First-principles data

crystal & symmetry & system & theory & remark & result & expt. \\
\hline
CsCaP & P4/nmm & under biaxial strain of -0.5% in the (001) plane & optB88-vdW & - & strain energy 0.247 meV/atom; average in-plane stress (tensile positive) -0.241 GPa & - \\
InGa3P4 & P3m1 & under biaxial strain of -1.2% in the (10-10) plane & LDA & - & average volume per atom 21 Å³ per atom & - \\
VRuCoSi3 & R3m & -1% biaxial strain in the (0001) plane & HSE06 & - & calculated band gap E_g 0.0 eV & - \\
FeBe3 & P4/mmm & -1.6% uniaxial strain parallel to [110] & r2SCAN & not the ground state & calculated band gap E_g 0.0 eV & - \\
SnCd2Zn2Te5 & R3m & - & PBEsol & - & average volume per atom 33 Å³ per atom & - \\
Lu2H2ClI3 & P3m1 & - & r²SCAN+D3(BJ) & - & formation energy from the elements -1.6 eV/atom & - \\
half-Heusler MnCoTe & - & -3% uniaxial strain parallel to [111] & PET-OMat-S (machine-learned potential) & - & lowest optical phonon frequency at Γ (imaginary shown as negative) 178.0 cm^-1 & - \\
Pd2FeAu & P4/mmm & - & EAM (force field) & - & arithmetic mean of the Voigt and Reuss shear moduli 44.48 GPa; E_VRH 122.9 GPa; C11 251.0 GPa; C12 127.3 GPa; C13 159.5 GPa; C33 180.4 GPa & - \\
KVI3 & P6_3/mmc & - & PBEsol & not the ground state; without LO-TO splitting & highest optical phonon frequency at Γ 246 cm^-1 & - \\
ZrTa3Al2C2 & P3m1 & - & r2SCAN & - & formation energy from the elements -0.7 eV/atom & - \\
GaSb & R-3m & -1% uniaxial strain parallel to [0001] & HSE12s & - & calculated smallest direct gap 0.909 eV & unstrained GaSb (cubic, F-43m): band gap 0.72 eV (300 K) \\
dhcp Pd & P6_3/mmc & +1.6% uniaxial strain parallel to [11-20] & r2SCAN & - & average volume per atom 15 Å³ per atom & unstrained Pd (Fm-3m): volume 14.71 Å³/atom (diffraction) \\
HgCd4Se4Te & Imm2 & - & PBEsol & without LO-TO splitting & highest optical phonon frequency at Γ 183 cm^-1 & - \\
LiNiH3 & Pm-3m & - & PBEsol+DMFT & - & calculated band gap E_g 0.0 eV & - \\
YSeF & P63mc & - & PBEsol+D3(BJ) & - & average volume per atom 20 Å³ per atom & YSeF (Pnma): volume 21.28 Å³/atom (diffraction) \\
WAu5 & R32 & - & HSE06 & doubtful: it includes the strain energy of another functional's geometry & formation energy from the elements 0.5 eV/atom & - \\
TaRhCoCu & F-43m & - & r2SCAN & - & density of electronic states g(E) within roughly 0.2 eV on either side of the Fermi level 0.271 states/eV per atom; mean magnitude of the group velocity on the Fermi surface 4.136 10⁵ m/s & - \\
MnCo2AuN & P4/mmm & - & PBEsol & - & density of electronic states g(E) within roughly 0.2 eV on either side of the Fermi level 0.857 states/eV per atom; spin polarization ratio near the Fermi energy -32.72 %; arithmetic mean of the Voigt and Reuss shear moduli 92.57 GPa; E_VRH 242.8 GPa; C11 380.6 GPa; C12 175.9 GPa & - \\
MgHgZn2Se4 & P-4m2 & under biaxial strain of -1.5% in the (001) plane & r²SCAN+SOC & - & strain energy 2.181 meV/atom; average in-plane stress (tensile positive) -0.940 GPa & - \\
Hf2RhAl3 & R-3m & - & PBEsol & without LO-TO splitting & highest optical phonon frequency at Γ 478 cm^-1 & - \\
Ge2Bi2STe4 & R3m & - & r²SCAN+rVV10 & - & electron effective mass m* 0.23 m₀ & - \\
In2Ga2AlAs5 & Imm2 & - & r²SCAN+D3(BJ)-ATM & - & electron effective mass m* 0.06 m₀ & - \\
Ir2Cd3 & P-3m1 & with the lattice vectors of Ir2In3 & vdW-DF-C09 & - & calculated band gap E_g 0.0 eV & - \\
TiW2Pt & Ama2 & - & PBEsol & - & B_0 266 GPa & - \\
2H-ZnS & - & under biaxial strain of +1% in the (10-10) plane & PBEsol+D3 & - & strain energy 1.727 meV/atom; average in-plane stress (tensile positive) 1.324 GPa & - \\
HgPbS & P3m1 & - & PBEsol & - & C44 14.60 GPa; ν (Hill average) 0.311; polycrystalline P-wave velocity 2.155 km s⁻¹; transverse elastic wave velocity in the polycrystal 1.130 km s⁻¹; elastic Debye temperature θ_D 125.8 K & - \\
BeAl2Te3Se & P1 & - & r2SCAN & - & average volume per atom 28 Å³ per atom & - \\
SrZnSi & P6_3/mmc & - & LDA & - & calculated band gap E_g 0.0 eV & - \\
CoAg5 & P4/mmm & - & r²SCAN+rVV10 & - & formation energy from the elements 0.2 eV/atom & - \\
Sr3S2Se & P-3m1 & - & PBEsol & - & formation energy from the elements -2.2 eV/atom & - \\
PdTe2 & P-3m1 & +1% uniaxial strain along [11-20] & PBEsol & - & lowest optical phonon frequency at Γ (imaginary shown as negative) 77.77 cm^-1 & - \\
SiTe2 & Ibam & under biaxial strain of -0.75% in the (001) plane & vdW-DF3-opt1 & - & average volume per atom 32 Å³ per atom & - \\